Calculations on antifluorite Rb2S (Fm-3m) with PBEsol yield a conduction-band effective mass of 0.33 m0.
Calculations on Al3P2N (Cmc21) with PBEsol yield an average ε∞ of 8.146, an average lattice thermal conductivity at 300 K of 45.73 W m-1 K-1, a directionally averaged lattice thermal conductivity at 300 K without isotope scattering of 45.74 W m-1 K-1 and a static refractive index n(0) averaged over directions of 2.854.
In the lab, NbP (I41md) shows a C11 of 350 GPa (tetragonal non-centrosymmetric, single crystal, 77 K, ultrasound pulse-echo) and a C33 of 280 GPa (tetragonal, 1.8 K, ultrasound pulse-echo with density). With PET-OMAD-S (machine-learned potential), we obtain for NbP (I41md) an isotropic shear modulus μ (Hill approximation) of 93.46 GPa, an aggregate Young's modulus Y (VRH) of 238.4 GPa, a C11 of 290.9 GPa, a C12 of 153.1 GPa, a C13 of 121.0 GPa and a C33 of 237.1 GPa.
With HSE06@PBE, we obtain for B3P2Sb (I-4m2) a calculated minimum direct band gap of 1.147 eV.
Calculations on NaO₄Re (#88) with PBE yield an atomic volume of 15 Å³/atom.
Calculations on Ta₂RuAg (#139) with BLYP yield an E_f of 0.1 eV atom⁻¹.
Calculations on K2PdF4 (P4/mmm) with PBEsol yield a lowest q = 0 optical phonon frequency ν_opt (minus sign if imaginary) of 101.9 cm⁻¹.
Calculations on Mg3HgSe4 (P-43m) with PBEsol yield an E_f of -1.0 eV atom⁻¹.
Calculations on half-Heusler YNiSb (ε_[001] = -1.5%, uniaxial) with PET-OMat-S (machine-learned potential) yield a strain energy of 2.777 meV/atom and a uniaxial stress (+ tensile, − compressive) of -2.778 GPa.
Experimentally, ScP (Fm-3m) has a formation enthalpy of -343 kJ/mol (298 K, Knudsen effusion at 1767-2209 K). With LDA, we obtain for B1 ScP an E_f of -1.6 eV atom⁻¹.
Calculations on VWCN (#156) with PBEsol (remark: doubtful) yield an electron-phonon resistivity at 300 K of 23 uOhm cm.
Experimentally, AgCl (Fm-3m) has a band gap of 3.2 eV (298 K). Calculations on rock-salt AgCl (#225) with PBE yield a calculated bandgap of 0.9 eV.
With PBE+D3(BJ), we obtain for antiperovskite Ca₃NSb a calculated bandgap of 0.3 eV.
Calculations on TiNi₂Zr (#225) (lattice parameters set to TiNi₂Al values) with PBEsol yield an electronic density of states near the Fermi level (within about 0.2 eV) of 1.143 states/eV per atom, an avg. Fermi velocity vF of 3.576 10⁵ m/s and a highest spin magnetic moment among all atomic sites of 0.000 μB.
In experiments on ZnTe (sphalerite type, F-43m) at ambient pressure, the density is 5.641 g/cm³ (298 K, X-ray diffraction). In experiments on ZnTe (sphalerite, F-43m) at ambient pressure, a = 6.108 Å. With PBEsol, we obtain for ZnTe (external pressure of 4.5 GPa) a cell length a of 5.920 Å, a mass density of 6.178 g/cm3, a mean NN distance of 2.563 Å, a d_min(Te–first shell) of 2.563 Å, a largest Te–ligand distance in the first coordination shell of 2.563 Å and a relative volume change of -7.164 %.
With r2SCAN, we obtain for AgCu₂Al (#187) an E_f of 0.2 eV atom⁻¹.
Calculations on SrAl₂Ge₂ (#164) with WC yield an electronic density of states near the Fermi level (within about 0.2 eV) of 0.121 states/eV per atom.
With PBEsol, we obtain for SrCdGe (#187) an electronic density of states near the Fermi level (within about 0.2 eV) of 0.455 states/eV per atom, an avg. Fermi velocity vF of 4.182 10⁵ m/s, an isotropic shear modulus μ (Hill approximation) of 26.76 GPa, an aggregate Young's modulus Y (VRH) of 66.58 GPa, a C11 of 104.6 GPa and a C12 of 36.92 GPa.
When unstrained PtS (P42/mmc) is measured, the band gap is 0.64 eV (thermal gap). Calculations on PtS (P42/mmc) (-1.5% uniaxial strain along [001]) with revTPSS yield a calculated minimum direct band gap of 0.636 eV.
In the lab, GaAs (F-43m) shows a band gap of 1.43 eV (bulk). With r2SCAN+rVV10, we obtain for GaAs a calculated bandgap of 1.0 eV.
Calculations on L12 Ni₃Si with LDA+SOC yield an avg. Fermi velocity vF of 1.483 10⁵ m/s.
Calculations on Hf3ZrN4 (P4/mmm) with PET-OMAD-S (machine-learned potential) (remark: without LO-TO splitting) yield a highest-frequency Γ mode without LO–TO splitting of 533 cm⁻¹.
Calculations on BaHg (#221) with PBE yield an atomic volume of 38 Å³/atom.
With PET-OMat-S (machine-learned potential), we obtain for GaAlP2 (P3m1) (+1% uniaxial strain along [0001]) a strain energy of 1.001 meV/atom and a uniaxial stress (+ tensile, − compressive) of 1.560 GPa.